Crystal & Symmetry & System & Functional & Remark & Result & experiment \\
\hline
In$_2$SeBrCl$_3$ & Fmm2 & - & AFQMC & - & cohesive energy per atom 2.524 eV per atom & - \\
CaRhSn & P4/nmm & - & PBEsol & - & formation energy per atom -0.7 eV per atom & - \\
SeO2 & Aea2 & - & HSE06+D3(BJ) & - & atomic volume 16 Å³ per atom & SeO2 (P42/mbc): volume = 14.75 Å³/atom (286 K, diffraction) \\
Al5As2Sb3 & R-3m & - & r2SCAN & - & lowest zone-center optical phonon frequency (negative if imaginary) 46.05 cm-1 & - \\
In$_2$Al$_2$NSb$_3$ & R3m & - & MACE-MPA-0 (machine-learned potential) & without LO-TO splitting & highest optical phonon frequency at Γ 678 cm-1 & - \\
ordered HgS$_{0.75}$Se$_{0.25}$ & Cm & - & PBEsol & - & lowest zone-center optical phonon frequency (negative if imaginary) 20.94 cm-1 & - \\
AlBN$_2$ & P-4m2 & - & TM & - & atomic volume 8 Å³ per atom & - \\
Sr$_2$CuSi & Amm2 & - & vdW-DF3-opt1 & - & density of states within about 0.2 eV of the Fermi energy 0.586 states/eV per atom; average Fermi velocity 3.497 10⁵ m/s & - \\
cubic CsHgCl$_3$ & Pm-3m & - & r2SCAN & - & calculated electronic band gap 0.0 eV & - \\
Sc$_3$Cu$_2$Al & P4/mmm & - & PET-OMat-S (machine-learned potential) & - & lowest zone-center optical phonon frequency (negative if imaginary) 95.78 cm-1 & - \\
ordered Hf$_{0.5}$Zr$_{0.5}$Si & Amm2 & - & HSE06 & doubtful: it includes the strain energy of another functional's geometry & formation energy per atom -1.0 eV per atom & - \\
InP & - & - & HSE06 & - & atomic volume 26 Å³ per atom & volume = 25.41 Å³/atom (diffraction) \\
LiZnP & P6$_3$mc & - & r2SCAN & - & directionally averaged hole effective mass (harmonic mean) 0.265 m_0 & - \\
Sc$_2$RuIn & P4/mmm & P = 1 GPa & PBEsol & - & density of states within about 0.2 eV of the Fermi energy 0.359 states/eV per atom; average Fermi velocity 5.748 10⁵ m/s & - \\
W$_8$Al$_3$C & P422 & - & MS-PBEl & - & density of states within about 0.4 eV of the Fermi energy 0.617 states/eV per atom & - \\
La$_3$MoO$_6$ & R-3 & - & HSE06 & not the ground state & atomic volume 16 Å³ per atom & - \\
W$_2$CuRuIr$_2$Rh$_2$ & C222 & - & r2SCAN & - & D$_{calc}$ 16.61 g/cm^3; average nearest-neighbor distance 2.691 Å; cell parameter a 5.471 Å; b-axis length 7.554 Å; c-axis length 5.430 Å; Cu–neighbour distance averaged over the 12 closest atoms 2.708 Å & - \\
Rb$_2$SiH$_6$ & Fm-3m & - & PBEsol & - & compression modulus 19 GPa & - \\
C16 Zr$_2$Ni & - & - & HSE06 & - & density of states within about 0.4 eV of the Fermi energy 0.748 states/eV per atom; largest normal-mode wavenumber at the simulation cell's Brillouin-zone center 204.6 cm-1 & - \\
LaNi$_4$Ge & Cmmm & - & PBEsol & - & bulk resistivity at room temperature 26 μΩ·cm & - \\
Pt$_6$CdAg$_3$ & Pm & biaxially strained by +0.75% in the (010) plane & r2SCAN & - & density of states within about 0.2 eV of the Fermi energy 0.556 states/eV per atom; strain energy 1.892 meV atom⁻¹; mean in-plane stress σ$_∥$ (positive = tensile) 2.340 GPa & - \\
Ti$_5$VNiPd & Pmm2 & biaxially strained by +4.5% in the (100) plane & PBEsol & without LO-TO splitting & highest optical phonon frequency at Γ 322 cm-1 & - \\
ZnIn2O4 & Imma & - & r2SCAN & - & calculated electronic band gap 1.0 eV & - \\
Na4LiI5 & R-3m & - & r2SCAN & - & electron effective mass m* 0.29 m_0 & - \\